Simulation summary

crystal, symmetry, system, theory, remark, highest optical phonon frequency at Γ [cm-1], measured
ZnCdMg₂O₄, P3m1, under biaxial strain of +2% in the (11-20) plane, PBEsol, without LO-TO splitting, 601, -
Sb2Te3, R-3m, +1% biaxial strain in the (0001) plane, PET-MAD-S 1.6+D3(BJ) (machine-learned potential), without LO-TO splitting, 176, "unstrained Sb2Te3 (rhombohedral, R-3m): highest zone-centre phonon 165 cm⁻¹ (Raman spectroscopy)"
WNb₃TiC₅, R3m, -, PET-MAD-S 1.6 (machine-learned potential), without LO-TO splitting, 627, -
In6P3As2Sb, P-4m2, -, PET-OMAD-S (machine-learned potential), without LO-TO splitting, 309, -
PbRbI₃, Cmcm, -, PET-MAD-S 1.6 (machine-learned potential), without LO-TO splitting, 109, -
Ru₂TaTi, Fm-3m, -, r2SCAN, without LO-TO splitting, 223, -
c-BN, -, uniaxially strained by +1.5% along [111], GFN1-xTB (tight binding), without LO-TO splitting, 1005, "unstrained BN (zinc blende, F-43m): highest zone-centre phonon 1055 cm⁻¹ (UV Raman)"
C54 TiSi2, Fddd, at 6 GPa, PBEsol, without LO-TO splitting, 466, -
α-AlLiO₂, -, uniaxially strained by +0.8% along [1-100], PBE, without LO-TO splitting, 700, -
PbHgSeTe, P3m1, -, PBEsol, without LO-TO splitting, 145, -
GeSe2, P-3m1, -, rev-vdW-DF2, without LO-TO splitting, 262, -
RbZn2BO3Cl2, R32, -, AM05, without LO-TO splitting, 1271, -